Simulation summary

| compound | space group | system | functional | atomic volume [A^3/atom] | observed |
|---|---|---|---|---|---|
| La2CoSiGe | #8 | [100] axis strained uniaxially by -2.4% | DFT (PBEsol) | 21.6 | - |
| LiZnSeH | R-3m | - | PET-OMAD-S (machine-learned potential) | 15.7 | - |
| TaVP2O10 | #99 | at 4 gigapascals | DFT (PBEsol) | 11.2 | - |
| Au3NbTe4 | #215 | - | SevenNet-0 (machine-learned potential) | 33.4 | - |
| MgAs2O6 | #113 | - | DFT (PBEsol) | 9.9 | - |
| Ga4Al4Sb5As3 | #156 | biaxially strained by -2.25% in the (11-20) plane | optPBE-vdW | 27.1 | - |
| Sr2Nb2O7 (strontium pyroniobate) | #36 | [100] axis strained uniaxially by -2% | SevenNet-0 (machine-learned potential) | 14.4 | unstrained Sr2Nb2O7 (Cmc21): volume = 13.58 Å³/atom (diffraction) |
| WMo2O8 | P-3m1 | +2% biaxial strain in the (001) plane | r2SCAN+rVV10 | 14.8 | - |
| Ca3Cd2AsP3 | Cm | - | DFT-LDA | 21.4 | - |
| PdSiTe | Pca21 | +1% biaxial strain in the (100) plane | DFT (PBEsol) | 19.9 | - |
| Ti3GaC | #221 | biaxially strained by -3% in the (001) plane | r2SCAN+SOC | 13.6 | - |
| Hf2SnS5Se | P3m1 | -3% biaxial strain in the (0001) plane | HSE06+D3 | 22.3 | - |
| Mo2CoB2 | Immm | - | DFT (PBEsol) | 10.0 | - |
| Rb2LaBiS4 | #10 | - | HSE06 hybrid DFT | 29.7 | - |
| Zr5SSe4Te5 | #156 | - | r2SCAN+rVV10 | 28.0 | - |
| V7Ag | #139 | - | PET-OMAD-S (machine-learned potential) | 13.4 | - |